DFT results

DFT-HSE06 predicts that Al2B6Zn (P6/mmm, #191) has a calculated band gap of 0.00 eV.
HISS gives Co3Cr2Mn (C2/m, #12) a calculated band gap of 0.00 eV.
MS-PBEl predicts that CuNiTi (Cmcm, #63) (on the lattice of TiRhCu) has a calculated band gap of 0.00 eV.
HSE06+D3(BJ) gives O3S (P21/c, #14) (+2% uniaxial strain along [001]) a calculated band gap of 7.54 eV.
DFT-HSE06 gives HgTe (P3221, #154) a calculated band gap of 1.34 eV. When HgTe (F-43m) is measured, the band gap is 0 eV (a semimetal, at an unstated temperature).
WC gives B19 PtV (at 5 GPa) a calculated band gap of 0.00 eV.
DFT (LDA) gives GaAl2P3 (Cc) (-1% uniaxial strain along [100]) a calculated band gap of 1.34 eV.
DFT-HSE06 predicts that AsGa5P4 (R-3m, #166) (on the lattice of In5P4As) has a calculated band gap of 0.00 eV. As measured, unstrained AsGa5P4 (alloy, F-43m) has a band gap of 2.2 eV (300 K).
r²SCAN0 predicts that chalcopyrite CuGaSe2 (+3.6% shear strain between [110] and [001]) has a calculated band gap of 2.18 eV. In the lab, unstrained CuGaSe2 (I-42d) shows a band gap of 1.6 eV.
DFT (LDA) predicts that Co2S (Cmcm, #63) (+4.5% shear strain between [001] and [100]) has a calculated band gap of 0.00 eV.
DFT-HSE06 predicts that PuRh3 (Pm-3m, #221) (+3.6% biaxial strain in the (111) plane) has a calculated band gap of 0.00 eV. Experimentally, unstrained PuRh3 (AuCu3 type, Pm-3m) has a band gap of 0 eV (metallic, no gap).
DFT-HSE06 predicts that Bi4La3Li3 (I-43d, #220) has a calculated band gap of 0.68 eV.
DFT-r2SCAN predicts that As5Ga2In3 (I-4m2, #119) (on the lattice of In3Ga2Sb5) has a calculated band gap of 0.00 eV.
DFT-HSE06 predicts that FeIr8 (I4/mmm, #139) (+3% biaxial strain in the (001) plane, other dimensions held) has a calculated band gap of 0.00 eV.
DFT-HSE06 predicts that Na2MnSnSe4 (I-4) has a calculated band gap of 2.18 eV.
DFT-r2SCAN predicts that NbWZr10 (P-1, #2) has a calculated band gap of 0.00 eV.
DFT-HSE06 gives Al3Fe2 (P-3m1, #164) (remark: not the ground state) a calculated band gap of 0.00 eV.
DFT-HSE06 predicts that Mg2Zn3S2Te3 (R3m) (-3% uniaxial strain along [1-100]) has a calculated band gap of 1.48 eV.
DFT (LDA) predicts that ilmenite-type ZnGeO3 (R-3) has a calculated band gap of 2.42 eV.
PBE0 predicts that AgBaN (C2/c, #15) (+2.4% uniaxial strain along [010], other dimensions held) has a calculated band gap of 1.89 eV.
DFT-HSE06 gives Al2Fe2Hf2PdRh (P-4m2, #115) a calculated band gap of 0.00 eV.
HSEsol predicts that Al3InN4 (Pm-3m, #221) has a calculated band gap of 3.20 eV.
PBEsol+SOC gives Fe7Pd (I4/mmm, #139) a calculated band gap of 0.00 eV.
M05-2X gives Hf2S5SeTi (Cm, #8) a calculated band gap of 3.55 eV.